Calculated properties

| Formula | Symmetry | System | Theory | Remark | Result | lab value |
|---|---|---|---|---|---|---|
| Li2AuGa | F-43m | (1 1 0) slab, 8.7 Å thick layer | WC | doubtful: it includes the strain energy of another functional's geometry | surface energy 1.0 J/m² | - |
| BiSbSeTe2 | - | two-dimensional structure | hybrid DFT (HSE06) | doubtful | electron affinity 4.5 eV | - |
| epsilon-Cu3Sn | Pmmn | - | DFT (r2SCAN) | - | volume 14 Å³ per atom | volume 14.05 Å³/atom (diffraction) |
| Ga4Al2P3SbAs2 | Cm | - | DFT (PBE) | - | density 4.173 g/cm³; mean distance to the nearest neighbour 2.427 Å; lattice constant a 14.96 Å; lattice constant b 4.020 Å; lattice constant c 9.595 Å; β of the conventional cell 105.9 ° | - |
| WS2 | P63/mmc | - | MACE-MPA-0 (machine-learned potential) | doubtful: it includes the strain energy of another functional's geometry | formation energy -0.8 eV per atom | formation enthalpy -259.4 kJ/mol (hexagonal, 298 K) |
| ordered CdS0.75Te0.25 | R-3m | - | AM05 | - | density of states within about 0.2 eV of the Fermi level 0.153 states/eV per atom | - |
| MoSSe | P63mc | sheet, 3 layers | PBE+D3(BJ) | doubtful | ionization energy 5.8 eV | - |
| BiSeI | Pnma | - | DFT (PBE) | - | formation energy -0.5 eV per atom | formation enthalpy -102.7 kJ/mol (powder, 298 K, EMF of concentration cells) |
| ZnSiN2 | R3m | - | DFT (PBE) | - | hole mass (harmonic mean over directions) 0.524 m_e; shear modulus (Hill average) 90.39 GPa; Young's modulus (Hill average) 229.9 GPa; elastic constant C11 313.6 GPa; elastic constant C12 109.5 GPa | - |
| SnSi5C6 | P3m1 | neutral hydrogen interstitial, 36-atom cell, chemical potentials of the pure elements | DFT (LDA) | doubtful: it includes the strain energy of another functional's geometry | formation energy 2.0 eV | - |
| ordered Mg0.4Zn0.6O | Imm2 | oxygen-site nitrogen (next to 3 Mg and 1 Zn), doped with 20% nitrogen | DFT (PBEsol) | doubtful: the moment doesn't fit the electron count, so bands are partly filled on this k-mesh | theoretical widest gap near the Fermi level 0.643 eV; theoretical gap between filled and empty levels 0.000 eV | Mg0.4Zn0.6O (alloy, wurtzite, P63mc): optical gap 4.35 eV (film, 298 K, direct-gap plot, excitonic edge, barrier layer, optical transmittance) |
| Zr3SnGeC3 | R3m | - | PET-MAD-S 1.6 (machine-learned potential) | - | formation energy 0.1 eV per atom | - |
| CV2 | P-3m1 | neutral hydrogen interstitial, (0001) biaxial strain ε = +2.25%, 27-atom cell, C-rich limit | DFT (PBEsol) | - | formation energy -0.8 eV | - |
| WC-type NbN | P-6m2 | - | DFT (PBE) | - | volume 11 Å³ per atom | volume 10.44 Å³/atom (diffraction) |
| Ru3Ga | P63/mmc | - | MACE-MPA-0 (machine-learned potential) | - | formation energy 0.0 eV per atom | - |
| InGa2AsSb2 | P3m1 | (11-20) slab, 8.8 Å thick layer | BLYP | - | ionization energy 4.3 eV | - |
| ZrMoN2 | P-6m2 | - | DFT (PBEsol) | - | formation energy -1.0 eV per atom | - |
| SnGe4Si | Imm2 | (1 0 0) slab, H-passivated thin film, t = 6.1 Å | PET-OMat-S (machine-learned potential) | - | surface energy relative to the bulk and H2 molecules 0.219 J/m² | - |
| monoclinic NaOH | P21/m | - | DFT (PBEsol) | - | lattice constant a 3.416 Å; lattice constant b 3.381 Å; lattice constant c 5.687 Å; density 2.114 g/cm³; mean distance to the nearest neighbour 1.428 Å; β of the conventional cell 106.8 ° | NaOH (Cmcm): density 2.03 g/cm³ |
| wurtzite AlN | P63mc | (10-10) surface, 8.1 Å film | HSE06@PBE | - | theoretical smallest direct gap 3.877 eV | bulk AlN (adamantine, P63mc): band gap 6.2 eV (300 K) |
| Nb2Cr2CN | P21/m | neutral hydrogen interstitial, supercell of 24 atoms | DFT (r2SCAN) | - | density of states within about 0.4 eV of the Fermi level 0.403 states/eV per atom | - |
| B20 AuBe | - | (0 0 1) slab, 7.0 Å thick layer | DFT (PBEsol) | - | density of states within about 0.2 eV of the Fermi level 0.315 states/eV per atom | - |
| Si2CGe | P3m1 | (11-20) slab, 5.2 Å thick layer | DFT (r2SCAN) | - | work function 4.7 eV | - |
| NbSSe | P-3m1 | two-dimensional structure, 4 layers thick | PBE+D3(BJ) | - | work function 5.6 eV | - |